When joegoldsteinite (manganese thiochromite) is calculated with optB88-vdW, the site-resolved spin magnetic moment of Mn is 3.84 Bohr magnetons and the site-resolved spin magnetic moment of Cr is 2.54 Bohr magnetons. Measurements on it find an ordered moment of 4.7 μB (powder, for Mn, 4.2 K, neutron diffraction) and an ordered moment of 3 μB (for Cr, at 4.2 K, by neutron diffraction).

When Cs2Hg3S4 (space group #72) is calculated with BLYP, the computed E_g^dir is 1.59 eV. In experiments on it, the band gap is 2.81 eV (direct).